{"formula": "HfN", "sg": "P63/mmc", "xc": "GGA-PBE", "V/N [Å^3/atom]": 11.6, "observed": "HfN (Fm-3m): volume 11.53 Å³/atom (diffraction)"}